| Formula | Space group | System | Theory | Remark | Result | measured |
|---|---|---|---|---|---|---|
| CuAl | C2/m | (0 0 1) face, outermost layer Cu, subsurface Al | r2SCAN | - | work function 4.65 eV | - |
| tetragonal Pt₂Si | - | dilute Te dopant | r2SCAN | it replaces Si | heat of solution at saturation 1.96 eV; change of volume 13.3 Å³ per solute atom | - |
| CaPt₃O₆ | Cmmm | N substituting for O (N_O), Wyckoff site 8p, x = 0.21, y = 0.37, z = 0, growth conditions that most favour this defect | r2SCAN with HSE06 band edges | - | formation energy with Fermi level in mid gap 2.22 eV | - |
| Ca₂NI | P6₃/mmc | (0001) face, outermost layer half a plane of I, subsurface Ca, from the bulk band edges | HSE06 | - | ionization potential 6.26 eV | - |
| wolframite-type MnWO₄ | - | (1 1 0) face, outermost layer O, subsurface O | r2SCAN+U | - | moment within spheres of topmost atoms (Mn) 4.07 μB | - |
| MnSAt | Pmmn | - | r2SCAN+rVV10 | - | layer spacing in the crystal 8.91 Å; shortest contact between layers 4.16 Å | - |
| CuGa₃As₂Te₂ | P4̄m2 | F substituting for Te (F_Te) | r2SCAN+rVV10 with HSE06 band edges | further charges may be stable | transition level above valence band (+1/-1) 0.59 eV; transition level below conduction band (+1/-1) 0.34 eV | - |
| Ba₃In₂O₆ | I4/mmm | Mg substituting for In (Mg_In) | r2SCAN with HSE06 band edges | further charges may be stable | unpaired electrons (charge 0) 1; unpaired electrons (charge -1) 0.00 | - |
| Cd₄Te₃S | Pmm2 | vanadium substituting for Cd, Wyckoff 1b, (x, y, z) = (0, 0.5, 0.06) | r2SCAN+rVV10 with HSE06 band edges | - | transition level above valence band (+1/0) 0.62 eV; transition level below conduction band (+1/0) 0.73 eV | - |
| TbSF | P4/nmm | S interstitial (Sᵢ) | r2SCAN with HSE06 band edges | - | unpaired electrons (charge +2) 0.00; unpaired electrons (charge +1) 1; unpaired electrons (charge 0) 0.00 | - |
| AgPSe | Pnma | (1 0 0) face, outermost layer Se, subsurface Ag | r2SCAN | - | tensile surface stress averaged over directions 0.3 N/m | - |
| zinc-blende GaAs | F4̄3m | B-H pair (B_Ga–Hᵢ) | r2SCAN | - | transition level above valence band (+1/0) 0.21 eV; transition level above valence band (0/-1) 0.38 eV | - |
| Ba₃Sc₄O₉ | R3̄ | (0001) face, outermost layer Sc, subsurface 3 O, from the bulk band edges | r2SCAN | - | electron affinity -1.73 eV | - |
| InNb2O6 | C2/m | (10-1) surface, ending in O over O and NbO | r2SCAN | - | tensile surface stress averaged over directions 0.9 N/m | - |
| Ba(OH)Br | Pnma | vacancy on the Br sublattice (V_Br), under the most favorable growth conditions for the defect | r2SCAN with HSE06 band edges | - | formation energy with Fermi level at valence band top (charge +1) -2.69 eV; formation energy with Fermi level at valence band top (charge 0) 1.83 eV; formation energy with Fermi level at valence band top (charge -1) 7.23 eV | - |
| rock-salt SnSe | Fm-3m | - | r2SCAN+rVV10 | - | volume 26.8 Å³ per atom | volume 27.27 Å³/atom (diffraction) |